First-principles data

compound	symmetry	case	theory	remark	result	measured
In2CuAgS4(100) surface	I-4	film thickness 8.4 Å	DFT (r2SCAN)	-	ionization potential 5.18 eV	-
SnGe4Si(010) surface	Imm2	4.1 Å thick hydrogen-passivated film	DFT-PBE	-	electron affinity 3.33 eV	-
InGaSb2	P3m1	-	PBE+D3	-	formation energy -0.11 eV per atom	-
Sn8PdPt(100) surface	C222	film thickness 13.1 Å	DFT-PBE	-	surface energy 0.68 J/m²	-
C3Si2	R3m	neutral C vacancy (site 3 of 6), 40-atom simulation cell, Si-rich chemical potentials	SevenNet-l3i5 (machine-learned potential)	-	formation energy 0.02 eV	-
InSb(110) surface	-	film thickness 13.8 Å	DFT-PBEsol	-	electron affinity 4.03 eV	electron affinity 4.59 eV (single crystal, (110) face, photoelectric threshold minus gap)
PtSnTe4	Imma	-	DFT-PBEsol	-	lattice constant a 7.904 Å; lattice constant b 8.158 Å; lattice constant c 11.29 Å; density 7.520 g/cm³; mean distance to the nearest neighbour 2.725 Å; shortest distance between two atoms 2.683 Å	-
rutile-type ZrO2(001) surface	-	film thickness 8.2 Å	DFT-PBEsol	-	ionization potential 5.23 eV	-
GeSi5	I-4m2	P on the Si site (site 1 of 3), 1 out of 25	DFT-PBE	doubtful: the k-points may have missed a band edge, or a crossing of bands	calculated widest gap near the Fermi level 0.686 eV	-
Li4SO3	P3m1	-	MACE-MPA-0 (machine-learned potential)	doubtful: the cell and its end members may not have kept one structure	energy of mixing from LiO and LiS in the P63/mmc structure 25.92 meV/atom	-
CoFeSi4(11-20) surface	R-3m	film thickness 7.6 Å	DFT-PBE	doubtful	work function 4.81 eV	-
EuLaP2O8	I-4m2	-	PET-OMat-S (machine-learned potential)	-	volume 13.7 Å³ per atom	-
Remeika phase Sn13Rh4Ca3	-	Pb on the Sn site (12-fold site), 1 out of 26	DFT (r2SCAN)	-	substitution energy -0.13 eV	-
SnSi2Ge3(100) surface	I-4m2	4.1 Å thick hydrogen-passivated film	DFT-PBE	-	electron affinity 3.34 eV	-
CoNiCu4	R-3m	Ga substituting for Ni, 1 in 4	SevenNet-0 (machine-learned potential)	doubtful: it relaxed to a cell whose proportions differ from the given one's by over 8%	substitution energy -0.45 eV	-
α-PbO2-type SnO2	Pbcn	-	DFT (r2SCAN)	-	volume 11.9 Å³ per atom	SnO2 (P42/mnm): volume 11.91 Å³/atom (diffraction)
chalcopyrite GaAgTe2(110) surface	-	film thickness 6.7 Å	DFT (LDA)	-	electron affinity 4.68 eV	-
ZnCd3Cl8	C2/m	nanosheet, 1 ML	PBE+D3(BJ)	-	electron affinity 3.93 eV	-
BiK3S4	Cmc21	-	mBJ	-	hole mass (harmonic mean over directions) 1.808 m_e	-
GaInSSe	P63mc	-	r2SCAN+D3(BJ)	-	hole mass (harmonic mean over directions) 0.334 m_e	-
GeSiO4(001) surface	P21	film thickness 7.1 Å	HSE06@PBE	-	calculated smallest direct gap 4.786 eV	-
W	Im-3m	-	RPBE	-	density of states within about 0.2 eV of the Fermi level 0.442 states/eV per atom; mean Fermi velocity 8.171 10⁵ m/s	-
SnGeSe2	Pmc21	sheet, 1 layer	PET-MAD-S 1.6 (machine-learned potential)	doubtful: it includes the strain energy of another functional's geometry	formation energy -0.23 eV per atom	-
SnZrS4	P2/m	nanosheet, 2 ML	PET-OMat-S+D3(BJ) (machine-learned potential)	-	cleavage energy 0.38 J/m²	-